yttrium manganese indium oxide (YMnInO5) (Pnma, No. 62) was studied in r2SCAN+U (remark: the magnetic order is undecided), where its maximum atomic magnetic moment μ_max equals 2.62 Bohr magnetons, its spontaneous magnetization equals 0.00 T and its energy change from FM to the most stable non-FM ordering equals 0.0 meV per magnetic atom.
CsMnAs (P4/nmm) was studied in r2SCAN+rVV10, where its maximum atomic magnetic moment μ_max equals 4.09 Bohr magnetons, its spontaneous magnetization equals 0.00 T and its energy change from FM to the most stable non-FM ordering equals -340 meV per magnetic atom. Experiment gives it an ordered moment of 4.07 μB (powder, for Mn, 10 K, neutron diffraction).